GGA-PBE run on trigonal KAl(SO₄)₂ (P3̄m1, #164), compare: structure finished: volume per atom (PBE) = 14.51 Å^3/atom, formation energy (DFT-PBE) = -1.834 eV atom⁻¹ [measured: KAl(SO4)2 (P321): volume = 12.72 Å³/atom (diffraction)]
GGA-PBE run on Pb2LuNbO6 (R3), compare: mixture finished: volume per atom (PBE) = 14.75 Å^3/atom, formation energy (DFT-PBE) = -2.284 eV atom⁻¹
GGA-PBE run on cubic PdBi₂ (Pa3̄, #205), compare: structure finished: volume per atom (PBE) = 26.55 Å^3/atom, formation energy (DFT-PBE) = -0.196 eV atom⁻¹ [measured: PdBi2 (I4/mmm): volume = 24.46 Å³/atom (diffraction)]
GGA-PBE run on monoclinic CsAs₃F₁₀ (Cm, #8), compare: mixture finished: volume per atom (PBE) = 22.93 Å^3/atom, formation energy (DFT-PBE) = -2.254 eV atom⁻¹
GGA-PBE run on LiRhSiO4 (Imma), compare: mixture finished: volume per atom (PBE) = 9.93 Å^3/atom, formation energy (DFT-PBE) = -1.889 eV atom⁻¹
GGA-PBE run on rhombohedral ZnPdF₆ (R3̄, #148), compare: mixture finished: volume per atom (PBE) = 13.09 Å^3/atom, formation energy (DFT-PBE) = -1.668 eV atom⁻¹ [measured: volume = 12.10 Å³/atom (diffraction)]
GGA-PBE run on monoclinic KBaNbO₄ (C2/m, #12), compare: mixture finished: volume per atom (PBE) = 19.15 Å^3/atom, formation energy (DFT-PBE) = -2.655 eV atom⁻¹
GGA-PBE run on tetragonal NaIn₂PS₂ (I4̄m2, #119), compare: mixture finished: volume per atom (PBE) = 27.32 Å^3/atom, formation energy (DFT-PBE) = -0.650 eV atom⁻¹
GGA-PBE run on orthorhombic Cs₂CuVS₄ (Fddd, #70), compare: mixture finished: volume per atom (PBE) = 30.76 Å^3/atom, formation energy (DFT-PBE) = -1.082 eV atom⁻¹
GGA-PBE run on CaBe2Ge2-type YIr₂Si₂, compare: structure finished: volume per atom (PBE) = 16.82 Å^3/atom, formation energy (DFT-PBE) = -1.060 eV atom⁻¹ [measured: volume = 16.12 Å³/atom (293 K, diffraction)]
GGA-PBE run on AlOF (Pmmn), compare: mixture finished: volume per atom (PBE) = 11.65 Å^3/atom, formation energy (DFT-PBE) = -3.177 eV atom⁻¹
GGA-PBE run on orthorhombic AuAsTe (P2₁2₁2₁, #19), compare: mixture finished: volume per atom (PBE) = 28.37 Å^3/atom, formation energy (DFT-PBE) = -0.048 eV atom⁻¹